Simulation summary

As measured, unstrained Ag (Fm-3m) has a volume of 17.05 Å³/atom (293 K, diffraction). According to GGA-PBEsol, Ag (Fm-3m) (-0.75% biaxial strain in the (110) plane) has a volume of 16.5 Å³ per atom.
At the PET-OMat-S (machine-learned potential) level, trigonal Ge<sub>4</sub>PbSn<sub>7</sub> (P3m1) shows a bulk modulus of 38 GPa.
At the MACE-MPA-0 (machine-learned potential) level, orthorhombic Co<sub>4</sub>Ge<sub>4</sub>TaTi<sub>3</sub> (Pmm2) shows a shear modulus (Hill average) of 48.91 GPa, a Young's modulus (Hill average) of 131.9 GPa, a Poisson's ratio (Hill average) of 0.349, a longitudinal speed of sound in a polycrystal of 4.988 km/s, a transverse speed of sound in a polycrystal of 2.403 km/s and an elastic Debye temperature of 334.5 K.
According to optB88-vdW, tetragonal Fe<sub>2</sub>S<sub>6</sub>Te (P4<sub>2</sub>/mnm) has a density of states within about 0.4 eV of the Fermi level of 0.688 states/eV per atom, a spin polarisation near the Fermi level of -16.91 % and a largest spin moment on one atom of 1.841 μB.
According to HSE06, tetragonal GaHg<sub>2</sub>NaS<sub>4</sub> (I-42m) has a mean electron mass of 0.16 electron masses.
At the LDA level, Ta3NbW2C3 (P3m1) (P3m1 order with 12% unlike pairs) shows a density of states within about 0.4 eV of the Fermi level of 0.358 states/eV per atom.
According to SCAN, hexagonal AgGaSc (P-62m) has a density of states within about 0.2 eV of the Fermi level of 0.334 states/eV per atom.
According to PET-OMAD-S (machine-learned potential), tetragonal Cd<sub>3</sub>Se<sub>5</sub>Sn<sub>3</sub>Te (P4mm) has an energy of formation of -0.41 eV per atom.